Q: What does DFT-r2SCAN give for the (010) surface of monoclinic Li3SbO4 in No. 13 (slab thickness = 12.2 Å)?
A: The theoretical smallest valence-to-conduction band gap at the same k-point is 2.452 eV.

Q: What does DFT-HSE06 give for the (111) surface of UN2 in Fm-3m (12.1 Å film)?
A: The theoretical smallest valence-to-conduction band gap at the same k-point is 1.793 eV.

Q: What does revTPSS give for Pb2SnSTe2 in P-3m1?
A: The theoretical smallest valence-to-conduction band gap at the same k-point is 0.403 eV.

Task: estimate the vdW-DF-C09 result for the (110) surface of LiCaCoH6 in F-43m (4.7 Å film).
Answer: theoretical smallest valence-to-conduction band gap at the same k-point 2.331 eV

Q: What does HISS give for the (001) surface of CaGeO3 perovskite in No. 62 (slab thickness = 7.9 Å)?
A: The theoretical smallest valence-to-conduction band gap at the same k-point is 4.037 eV.

Task: estimate the DFT-HSE06 result for the (11-20) surface of rhombohedral TaTlF6 in No. 166 (slab thickness = 7.8 Å).
Answer: theoretical smallest valence-to-conduction band gap at the same k-point 6.502 eV

Task: estimate the DFT-r2SCAN result for a (010) surface slab of ordered Ga0.5Al0.5N (~8 Å thick, outermost Ga replaced by B).
Answer: theoretical smallest valence-to-conduction band gap at the same k-point 1.721 eV

In experiments on bulk Cd2ZnSe3 (alloy, P63mc), the band gap is 1.99 eV (295 K, photoluminescence).
Q: What does HSE12 give for the (110) surface of Cd2ZnSe3 in Cmc21 (8.2 Å film)?
A: The theoretical smallest valence-to-conduction band gap at the same k-point is 2.919 eV.

Q: What does LAK give for SiGe in P21/m?
A: The theoretical smallest valence-to-conduction band gap at the same k-point is 1.113 eV.

Q: What does HISS give for trigonal La2GeI2 in No. 164?
A: The theoretical smallest valence-to-conduction band gap at the same k-point is 0.891 eV and the hole effective mass (harmonic mean over directions) is 0.742 m0.

Q: What does HSEsol give for the (100) surface of MgCd2Hg2S5 in Imm2 (6.2 Å film)?
A: The theoretical smallest valence-to-conduction band gap at the same k-point is 1.940 eV.

Task: estimate the DFT-HSE06 result for tetragonal SnPb4Se2Te3 in No. 107.
Answer: theoretical smallest valence-to-conduction band gap at the same k-point 0.483 eV

Q: What does DFT-r2SCAN give for the (010) surface of Rb3LaCl6 in C2/m (8.0 Å film)?
A: The theoretical smallest valence-to-conduction band gap at the same k-point is 5.252 eV.

Q: What does HISS+SOC give for monoclinic TiWO4 in No. 4?
A: The theoretical smallest valence-to-conduction band gap at the same k-point is 0.638 eV.

Experiment gives bulk CuAgS (room-temperature orthorhombic (beta), Cmc21) a band gap of 0.9 eV (optical diffuse reflectance).
Q: What does r2SCAN+D3(BJ)-ATM give for the (100) surface of orthorhombic CuAgS in No. 62 (slab thickness = 11.9 Å)?
A: The theoretical smallest valence-to-conduction band gap at the same k-point is 0.428 eV.

Task: estimate the r2SCAN+rVV10 result for K2PtCl6-type HfRb2Cl6.
Answer: theoretical smallest valence-to-conduction band gap at the same k-point 4.483 eV

When PbSe0.5Te0.5 (alloy, Fm-3m) is measured, the band gap is 0.3 eV (300 K, optical gap).
Task: estimate the HSEsol result for rhombohedral ordered PbSe0.5Te0.5 in No. 160.
Answer: theoretical smallest valence-to-conduction band gap at the same k-point 1.734 eV

Task: estimate the TPSS result for OsBiSe in P21/c.
Answer: theoretical smallest valence-to-conduction band gap at the same k-point 0.837 eV

Q: What does DFT-PBEsol give for the (100) surface of orthorhombic MgBa2AsSb in No. 36 (slab thickness = 4.7 Å)?
A: The theoretical smallest valence-to-conduction band gap at the same k-point is 1.069 eV.

Task: estimate the DFT-HSE06 result for orthorhombic Sn2Se3 in No. 62.
Answer: theoretical smallest valence-to-conduction band gap at the same k-point 1.016 eV

Q: What does DFT-HSE06 give for trigonal SnPb2S2Se in No. 164?
A: The theoretical smallest valence-to-conduction band gap at the same k-point is 0.408 eV.

Q: What does DFT-HSE06 give for the (101) surface of tetragonal WCaO4 (slab thickness = 14.2 Å)?
A: The theoretical smallest valence-to-conduction band gap at the same k-point is 5.919 eV.

Task: estimate the HSE06+D3(BJ) result for a sheet of ZrSn4S2Se8 in Cm (1 layer).
Answer: theoretical smallest valence-to-conduction band gap at the same k-point 1.456 eV

Task: estimate the vdW-DF2 result for the (11-20) surface of rhombohedral CuGeAsSe in No. 160 (slab thickness = 3.9 Å).
Answer: theoretical smallest valence-to-conduction band gap at the same k-point 0.977 eV

Q: What does SCAN give for the (010) surface of CsHgBrI2 in P21/m (16.8 Å film)?
A: The theoretical smallest valence-to-conduction band gap at the same k-point is 2.388 eV.

Task: estimate the DFT-HSE06 result for the (100) surface of tetragonal ordered BeSn0.5Si0.5P2 in No. 82 (slab thickness = 13.1 Å).
Answer: theoretical smallest valence-to-conduction band gap at the same k-point 0.507 eV

Q: What does DFT (LDA) give for a 2D sheet of monoclinic SnH2F2 in No. 4 (1 monolayer)?
A: The theoretical smallest valence-to-conduction band gap at the same k-point is 4.654 eV.

Q: What does DFT-HSE06 give for the (11-20) surface of trigonal GaB2P2Sb in No. 156 (slab thickness = 9.0 Å)?
A: The theoretical smallest valence-to-conduction band gap at the same k-point is 1.123 eV.

Task: estimate the GW (G0W0@r2SCAN) result for AlB2P2As in I-4m2.
Answer: theoretical smallest valence-to-conduction band gap at the same k-point 1.513 eV

Task: estimate the SCAN result for a sheet of GaSBr in Pmn21 (1 layer).
Answer: theoretical smallest valence-to-conduction band gap at the same k-point 2.909 eV

Task: estimate the LAK result for orthorhombic GeSi2 in No. 53.
Answer: theoretical smallest valence-to-conduction band gap at the same k-point 0.960 eV

Q: What does SCAN give for the (11-20) surface of rhombohedral AgBr3 in No. 166 (slab thickness = 8.4 Å)?
A: The theoretical smallest valence-to-conduction band gap at the same k-point is 1.384 eV.